With PET-OMAD-S (machine-learned potential), we obtain for L21 VNi₂Ga (remark: without LO-TO splitting) a maximum zone-center phonon frequency (no LO-TO splitting) of 226 1/cm.

With r²SCAN+D3(BJ), we obtain for ordered SnS₁.₅Te₀.₅ (space group P-3m1) (remark: without LO-TO splitting) a maximum zone-center phonon frequency (no LO-TO splitting) of 313 1/cm.

With rVV10, we obtain for ordered In₀.₂₅Al₀.₇₅Se (space group P6₃mc) (remark: without LO-TO splitting) a maximum zone-center phonon frequency (no LO-TO splitting) of 434 1/cm.

Calculations on Ga₆N₂P₃As (space group P3m1) with DFT (r2SCAN) (remark: without LO-TO splitting) yield a maximum zone-center phonon frequency (no LO-TO splitting) of 623 1/cm.

With vdW-DF2, we obtain for ordered Sr₀.₂₅Ca₀.₇₅S (space group P4/mmm) (-1.5% [110] uniaxial strain) (remark: without LO-TO splitting) a maximum zone-center phonon frequency (no LO-TO splitting) of 275 1/cm.

With DFT-PBEsol, we obtain for RbKSb2S4 (space group C2) (-0.8% biaxial strain in the (001) plane) (remark: without LO-TO splitting) a maximum zone-center phonon frequency (no LO-TO splitting) of 326 1/cm.

Calculations on Ir₃Ga₂Al (space group P4/mmm) with hybrid DFT (HSE06) (remark: without LO-TO splitting) yield a maximum zone-center phonon frequency (no LO-TO splitting) of 388 1/cm.

With rVV10, we obtain for HfSeTe (space group C2/m) (remark: without LO-TO splitting) a maximum zone-center phonon frequency (no LO-TO splitting) of 193 1/cm.

Calculations on CaPdTe (space group P-6m2) with PET-MAD-S 1.6 (machine-learned potential) (remark: without LO-TO splitting) yield a maximum zone-center phonon frequency (no LO-TO splitting) of 195 1/cm.

With SevenNet-l3i5 (machine-learned potential), we obtain for Pd3CuNi2In6 (space group R-3) (remark: without LO-TO splitting) a maximum zone-center phonon frequency (no LO-TO splitting) of 204 1/cm.

With DFT-PBEsol, we obtain for CuGaSn (space group F-43m) (remark: without LO-TO splitting) a maximum zone-center phonon frequency (no LO-TO splitting) of 168 1/cm.

Calculations on 4H-Ge (-1.6% [11-20] uniaxial strain) with Tersoff (force field) (remark: without LO-TO splitting) yield a maximum zone-center phonon frequency (no LO-TO splitting) of 340 1/cm. In the lab, unstrained Ge (diamond, Fd-3m) shows a highest zone-centre phonon of 300.7 cm⁻¹ (single crystal, 298 K, Raman scattering).

Calculations on ordered Ga₀.₅Al₀.₅N (space group R-3m) (6 GPa) with PET-OMAD-S (machine-learned potential) (remark: without LO-TO splitting) yield a maximum zone-center phonon frequency (no LO-TO splitting) of 778 1/cm.

With EAM (force field), we obtain for Ti2NiAl8 (space group P4/mmm) (remark: without LO-TO splitting) a maximum zone-center phonon frequency (no LO-TO splitting) of 293 1/cm.

Calculations on La₂CaAl (space group P4mm) with MACE-MPA-0 (machine-learned potential) (remark: without LO-TO splitting) yield a maximum zone-center phonon frequency (no LO-TO splitting) of 201 1/cm.

With PET-OMat-S (machine-learned potential), we obtain for Al5PAs2Sb2 (space group Imm2) (remark: without LO-TO splitting) a maximum zone-center phonon frequency (no LO-TO splitting) of 403 1/cm.

Calculations on Ba₂SrCaSb₂ (space group P-4m2) with HISS (remark: without LO-TO splitting) yield a maximum zone-center phonon frequency (no LO-TO splitting) of 176 1/cm.

With PET-OMAD-S+D3(BJ) (machine-learned potential), we obtain for Ga₂Al₂As₃Sb (space group C2) (under biaxial strain of -2% in the (001) plane) (remark: without LO-TO splitting) a maximum zone-center phonon frequency (no LO-TO splitting) of 373 1/cm.

Calculations on LiMgHgBi (space group F-43m) with PET-OMat-S (machine-learned potential) (remark: without LO-TO splitting) yield a maximum zone-center phonon frequency (no LO-TO splitting) of 193 1/cm.

With DFT-PBEsol, we obtain for LaZn₂AlGe (space group Imm2) (remark: without LO-TO splitting) a maximum zone-center phonon frequency (no LO-TO splitting) of 282 1/cm.

With DFT-PBEsol, we obtain for TiZrMo₂Si₂ (space group I4mm) (fixed TiZrTa₂Si₂ cell) (remark: without LO-TO splitting) a maximum zone-center phonon frequency (no LO-TO splitting) of 352 1/cm.

Calculations on Al4PAs2Sb (space group R3m) with PET-OMat-S (machine-learned potential) (remark: without LO-TO splitting) yield a maximum zone-center phonon frequency (no LO-TO splitting) of 410 1/cm.

Calculations on TiSi3C4 (space group Pmm2) (-0.5% biaxial strain in the (001) plane) with DFT (r2SCAN) (remark: without LO-TO splitting) yield a maximum zone-center phonon frequency (no LO-TO splitting) of 847 1/cm.

Calculations on MgGa2SeSTe2 (space group P1) with MACE-MPA-0 (machine-learned potential) (remark: without LO-TO splitting) yield a maximum zone-center phonon frequency (no LO-TO splitting) of 296 1/cm.

With DFT (r2SCAN), we obtain for Tl₂PdO₂ (space group Cmc2₁) (remark: without LO-TO splitting) a maximum zone-center phonon frequency (no LO-TO splitting) of 513 1/cm.

Calculations on MgGeP₂O₈ (space group C2/m) (+1% [001] uniaxial strain) with r²SCAN+D3(BJ) (remark: without LO-TO splitting) yield a maximum zone-center phonon frequency (no LO-TO splitting) of 1254 1/cm.

With hybrid DFT (HSE06), we obtain for ordered HgGa₀.₅Al₀.₅ (space group C2/m) (remark: without LO-TO splitting) a maximum zone-center phonon frequency (no LO-TO splitting) of 227 1/cm.

Calculations on KN3 (space group R-3m) with BLYP+D3(BJ) (remark: without LO-TO splitting) yield a maximum zone-center phonon frequency (no LO-TO splitting) of 2022 1/cm. In experiments on KN3 (I4/mcm), the highest zone-centre phonon is 2030 cm⁻¹ (powder, IR spectroscopy).

Calculations on WP2 (space group C2/m) (-1.5% biaxial strain in the (100) plane) with PET-OMat-S (machine-learned potential) (remark: without LO-TO splitting) yield a maximum zone-center phonon frequency (no LO-TO splitting) of 459 1/cm. Experimentally, unstrained WP2 (C2/m) has a highest zone-centre phonon of 508 cm⁻¹ (single crystal, Raman scattering).

Calculations on Heusler YAu2In (space group Fm-3m) with vdW-DF2 (remark: without LO-TO splitting) yield a maximum zone-center phonon frequency (no LO-TO splitting) of 108 1/cm.

With DFT (r2SCAN), we obtain for scheelite-type YVO₄ (space group I4₁/a) (remark: without LO-TO splitting) a maximum zone-center phonon frequency (no LO-TO splitting) of 847 1/cm. When it is measured, the highest zone-centre phonon is 829.4 cm⁻¹ (Raman scattering).

With DFT-PBEsol, we obtain for Cd3Hg2ZnS6 (space group P3m1) (remark: without LO-TO splitting) a maximum zone-center phonon frequency (no LO-TO splitting) of 319 1/cm.